Simulation summary

orthorhombic O4TaV [Cmmm, No. 65] by GGA-PBEsol -> magnetic moment 0.3 μ_B/atom
cubic CsPbBr3 [Pm-3m] by GGA-PBEsol (remark: doubtful: it includes the strain energy of another functional's geometry) -> energy relative to the I4/mcm phase 22.57 meV per atom
rhombohedral barium hexafluorostannate (BaSnF6) [R-3, No. 148], (0001) biaxial strain, ε = -0.75% by r²SCAN (remark: doubtful) -> directionally averaged hole effective mass (harmonic mean) 7.022 m_e
rhombohedral NiW [R-3m, No. 166] by PET-OMat-S (machine-learned potential) -> volume per atom 14 Å^3/atom
trigonal ordered HfSSe0.5Te0.5 [P3m1, No. 156] by PBE+D3(BJ) -> volume per atom 24 Å^3/atom
cubic CaLaO6Ru2 [Fm-3m, No. 225], in the unit cell of BaLaRu2O6 by GGA-PBEsol -> density of states N(E) averaged over approximately E_F ± 0.2 eV 0.530 states/eV per atom, spin polarization around the Fermi energy -41.38 %, largest local spin magnetic moment μ_spin 0.944 Bohr magnetons
InBPSb [R3m], at 3 GPa by optB88-vdW -> Debye temperature Θ_D from the average sound velocity 343.2 K
rhombohedral GeS4Sb2 [R-3m, No. 166] by DFT-LDA -> density of states N(E) averaged over approximately E_F ± 0.2 eV 0.383 states/eV per atom
tetragonal Ba2O6PbZr [P4/mmm, No. 123], (001) biaxial strain, ε = +2.4% by SevenNet-l3i5 (machine-learned potential) -> minimum optical phonon frequency ω_min at the Γ point (imaginary modes negative) -52.07 cm⁻¹
tetragonal chromium monoboride, uniaxial ε_[100] = -1.5%, ε_⊥ = 0 by GGA-PBEsol (remark: doubtful) -> longitudinal stress in uniaxial tension (+) or compression (−) -9.341 GPa
rhombohedral ordered Zr0.5Ti0.5O2 [R-3m, No. 166] by GGA-PBE -> volume per atom 10 Å^3/atom
orthorhombic Ca3PSb [Pmm2, No. 25], (010) biaxial strain, ε = -0.75% by GGA-PBEsol -> longest P–X distance (X = first-shell neighbor) 2.887 angstrom, lattice strain Δd/d_0 of the (010) planes 0.448 %
rhombohedral NiZr [R-3m, No. 166], P = 7.5 GPa by MS2 -> density of states N(E) averaged over approximately E_F ± 0.2 eV 0.678 states/eV per atom, mean Fermi speed 4.771 10⁵ m/s
hexagonal ordered W0.75Mo0.25S2 [P-6m2, No. 187], uniaxial ε_[1-100] = +1%, ε_⊥ = 0 by GFN1-xTB (tight binding) -> calculated bandgap 0.7 eV; vs experiment: W0.75Mo0.25S2 (alloy, P63/mmc): optical gap = 1.9 eV (1 layer, reflectance contrast at room temperature)
rhombohedral GaInO3 [R-3, No. 148], (0001) biaxial strain, ε = +3.6% by MS2 -> calculated bandgap 1.1 eV; vs experiment: unstrained GaInO3 (β-Ga2O3 type, C2/m): band gap = 3.3 eV (approximate)
cubic barium zirconate [Pm-3m, No. 221], P = 6 GPa by GGA-PBE -> volume per atom 15 Å^3/atom; vs experiment: BaZrO3 (Pm-3m) at ambient pressure: volume = 14.73 Å³/atom (diffraction)
monoclinic scandium aluminate (ScAlO3) [Cc, No. 9] by GGA-PBE -> volume per atom 15 Å^3/atom; vs experiment: ScAlO3 (Pnma): volume = 9.30 Å³/atom (diffraction)
fluorite cadmium fluoride [Fm-3m, No. 225], under uniaxial strain of -1.5% in the [110] direction by PET-OMat-S (machine-learned potential) -> energy relative to the unstrained structure 0.468 meV per atom, longitudinal stress in uniaxial tension (+) or compression (−) -0.766 GPa
rhombohedral ordered Mg0.5Zn0.5O [R3m, No. 160], (0001) biaxial strain, ε = -2.4% by rigid-ion Morse (force field) -> volume per atom 12 Å^3/atom
orthorhombic ordered Hf0.5Zr0.5Ta0.5Nb0.5O4 [Cmm2, No. 35] by GGA-PBE -> volume per atom 13 Å^3/atom
rhombohedral Fe3Pd [R-3m, No. 166] by GGA-PBEsol -> magnetic moment 2.1 μ_B/atom
CsMgBr3 [P63/mmc] by HSE06@PBE -> calculated smallest valence-to-conduction band gap at the same k-point 5.406 eV
CsCl-type RbBr [Pm-3m] by GGA-PBEsol -> average ε_∞ 3.002, polarization-averaged long-wavelength refractive index 1.733, Δn (n_e − n_o) 0.000; vs experiment: RbBr (Fm-3m): electronic permittivity = 2.411 (at 589 nm, at sodium D line, not extrapolated to infinite wavelength), refractive index = 1.553 (powder, at 589 nm, grain immersion in white light)
tetragonal Ba2NbO6Ti [P4/mmm, No. 123], (110) biaxial strain, ε = -1% by DFT-LDA -> calculated bandgap 0.0 eV
tetragonal BaIK3Se2 [P4/mmm, No. 123], in the unit cell of K3BaSe2Br by PET-OMat-S (machine-learned potential) (remark: without LO-TO splitting) -> ω_max(Γ) 156 cm⁻¹
Pt4GeSi3 [Pm], +2% uniaxial strain along [100] by PET-OMAD-S (machine-learned potential) -> volume per atom 15 Å^3/atom
monoclinic ordered Ge0.25Si0.75 [C2/m, No. 12], P = 4 GPa by GGA-PBEsol -> minimum optical phonon frequency ω_min at the Γ point (imaginary modes negative) 80.29 cm⁻¹
trigonal AuInSb2 [P3m1, No. 156] by GGA-PBEsol -> volume per atom 31 Å^3/atom
triclinic SSeSn [P1, No. 1], under biaxial strain of +1% in the (001) plane, other dimensions fixed by DFT-LDA -> calculated bandgap 0.4 eV; vs experiment: SSeSn (alloy, P-3m1): band gap = 1.59 eV (nanostructure, diffuse reflectance)
tetragonal Cr2Tl [I4/mmm, No. 139], under uniaxial strain of +0.5% in the [001] direction by GGA-PBEsol -> length of lattice vector a 3.027 angstrom, c 9.588 angstrom, density ρ 11.66 g/cm^3, mean nearest-neighbour distance 2.535 angstrom, shortest Tl–neighbor distance in the first coordination shell 2.847 angstrom, longest Tl–X distance (X = first-shell neighbor) 3.027 angstrom
hexagonal titanium carbide (TiC) [P63/mmc, No. 194] by GGA-PBEsol -> bulk modulus K 208 GPa; vs experiment: TiC (rock-salt, Fm-3m): bulk modulus = 242 GPa
monoclinic ordered Ge2PBr0.5I0.5 [Cm, No. 8] by PET-MAD-S 1.6 (machine-learned potential) -> minimum optical phonon frequency ω_min at the Γ point (imaginary modes negative) -108.3 cm⁻¹